[HSEsol] CdSnTe4Tl2 [I-42m, No. 121]: volume per atom = 31.8 Å³ per atom [experiment: volume 32.02 Å³/atom (175 K, diffraction)]
[r²SCAN+rVV10] chalcopyrite CdGeAs2 [I-42d]: volume per atom = 24.9 Å³ per atom
[DFT (r2SCAN)] ordered Na0.4Li0.6BO2 [P21/c, No. 14]: volume per atom = 9.7 Å³ per atom
[hybrid DFT (HSE06)] RbLa3Au2O6 [R-3m]: volume per atom = 19.5 Å³ per atom
[DFT (r2SCAN)] K4O3Pb [P21, No. 4]: volume per atom = 21.5 Å³ per atom [experiment: K4O3Pb (Pbca): volume 21.81 Å³/atom (diffraction)]
[DFT (r2SCAN)] S3SnTl2 [Pnma, No. 62]: volume per atom = 28.7 Å³ per atom [experiment: S3SnTl2 (C2/m): volume 27.15 Å³/atom (diffraction)]
[r²SCANh] Be3O4Zn [P-43m, No. 215]: volume per atom = 8.0 Å³ per atom
[r²SCAN+rVV10] IrSeI [P63mc]: volume per atom = 24.7 Å³ per atom